DFT results

HSE03 gives antiperovskite tetramanganese nitride (remark: without LO-TO splitting) a highest zone-center phonon frequency of 550 cm⁻¹.
TM gives YTaN2 (space group P63/mmc, no. 194) a density of states within about 0.2 eV of the Fermi level of 0.037 states/eV per atom.
r2SCAN gives PtCu2Al4 (space group Cmmm, no. 65) an electron-phonon coupling constant λ of 0.265 and an electrons' mean free path at 300 K of 22.35 nm.
In the lab, BeO (wurtzite, P63mc) at ambient pressure shows a band gap of 10.63 eV (77 K, direct). HSEsol predicts that BeO (space group P42/mnm) (at 10 GPa) has a calculated smallest direct gap of 9.407 eV.
PET-OMat-S (machine-learned potential) predicts that WCu2 (space group I4/mmm, no. 139) (same cell size and shape as TaCu2) (remark: without LO-TO splitting) has a highest zone-center phonon frequency of 203 cm⁻¹.
PBEsol gives Te2As2S (space group R-3m, no. 166) a calculated band gap of 0.52 eV.
optB88-vdW predicts that MgSc3Pt2 (space group P4/mmm, no. 123) has a formation energy of -0.90 eV per atom.
rVV10 predicts that ScFClI (space group R3m, no. 160) has a density of 4.241 g/cm³, a mean distance to the nearest neighbour of 2.566 Å, a lattice constant a of 3.820 Å, a lattice constant c of 21.03 Å and a mean distance from the Sc site to its 3 nearest neighbours of 2.206 Å.
PET-OMat-S+D3(BJ) (machine-learned potential) gives zirconium trisulfide (ZrS3) (space group P21/m, no. 11) a volume of 20.2 Å³ per atom.
PBEsol gives Fr2NbSeI3Cl2 (space group Cm, no. 8) a volume of 37.6 Å³ per atom.
When Ga2Al3N5 (alloy, P63mc) is measured, the band gap is 5.0 eV (film, 10 K, band-edge photoluminescence peak). revPBE0 gives Ga2Al3N5 (space group R3m) (at 6 GPa) a calculated smallest direct gap of 5.184 eV.
HSE06 gives Zr2MoAu (space group Fm-3m, no. 225) a bulk modulus of 158 GPa.
AM05 predicts that Ti3Mo3Ge2Si (space group P-62m) has a formation energy of -0.57 eV per atom.
Experiment gives KAlO2 (Pbca) a volume of 14.35 Å³/atom (diffraction). MS1 gives KAlO2 (space group I-42d) a volume of 14.7 Å³ per atom.
r2SCAN+D3(BJ) gives Zn4O3S (space group I-42m, no. 121) (under 12 GPa pressure) a volume of 12.3 Å³ per atom.
PBEsol predicts that Li2GeMoN4 (space group I-4, no. 82) has a volume of 11.8 Å³ per atom.
r2SCAN gives Mg2NiIr (space group Fm-3m, no. 225) a density of 8.758 g/cm³, a mean distance to the nearest neighbour of 2.642 Å, a lattice constant a of 6.102 Å and a mean distance from the Ir site to its 8 nearest neighbours of 2.642 Å.
SevenNet-l3i5 (machine-learned potential) gives YCuSnSeS2 (space group Cc, no. 9) a formation energy of -1.02 eV per atom.
r2SCAN+D4 gives Cs2LiAg3F6 (space group C2, no. 5) a mean electron effective mass of 0.53 electron masses.
rSCAN predicts that ordered Ga0.5Al0.5As0.5Sb0.5 (space group Pmm2, no. 25) (-2.4% biaxial strain in (001), no Poisson relaxation) has a calculated smallest direct gap of 0.745 eV.
HSE06 gives GaAl2N2As (space group Cm, no. 8) (remark: doubtful: it includes the strain energy of another functional's geometry) a formation energy of -0.73 eV per atom.
PET-MAD-S 1.6+D3(BJ) (machine-learned potential) gives ordered SbSeBr0.75Cl0.25 (space group Cm, no. 8) a lowest optical phonon at the zone centre (negative if imaginary) of 24.49 cm⁻¹.
r2SCAN predicts that In4BAs4Sb (space group R3m) has a density of states within about 0.2 eV of the Fermi level of 0.027 states/eV per atom.
r2SCAN+D3(BJ)-ATM gives sodium digermanate (Na2Ge2O5) (space group C2/m, no. 12) (same cell size and shape as Na2Ti2O5) a mean electronic relative permittivity of 3.321 and a long-wavelength refractive index (mean over directions) of 1.822.
r2SCAN gives TaSiP2 (space group Amm2, no. 38) a volume of 15.6 Å³ per atom.
MS0 predicts that BaTiV2O8 (space group C2/m, no. 12) (remark: doubtful: it includes the strain energy of another functional's geometry) has a formation energy of -2.93 eV per atom.
PBEsol predicts that Hf2ZnN (space group R-3m, no. 166) ((0001) biaxial strain, ε = +1.2%) (remark: without LO-TO splitting) has a highest zone-center phonon frequency of 532 cm⁻¹.
PBEsol gives ordered HgS0.75Te0.25 (space group P-4m2, no. 115) (remark: doubtful) a lattice thermal conductivity along the c axis at 300 K of 0.480 W/(m K).
In experiments on unstrained AlN (P63mc), the electron mobility is 426 cm²/(V s) and the hole mobility is 14 cm²/(V s) (298 K). PBEsol on HSE06 bands with spin–orbit coupling predicts that aluminum nitride (AlN) (space group F-43m, no. 216) ([110], [001] shear strain component = +2.25%) has an electron mobility at 300 K (mean over directions) of 621.6 cm²/(V s) and a hole mobility at 300 K (mean over directions) of 46.32 cm²/(V s).
r2SCAN gives Nb2Ni4Al3Ge3 (space group I4/mmm) a lowest optical phonon at the zone centre (negative if imaginary) of 85.43 cm⁻¹.
Experiment gives PdGa (P213) a formation enthalpy of -143 kJ/mol, or -0.742 eV per atom (give or take 0.024, by high-temperature direct synthesis calorimetry). PBEsol gives FeSi-type PdGa a formation energy of -0.70 eV per atom.
EV93 predicts that ordered In0.25Ga0.75P0.25As0.75 (space group Amm2, no. 38) has a calculated band gap of 0.56 eV.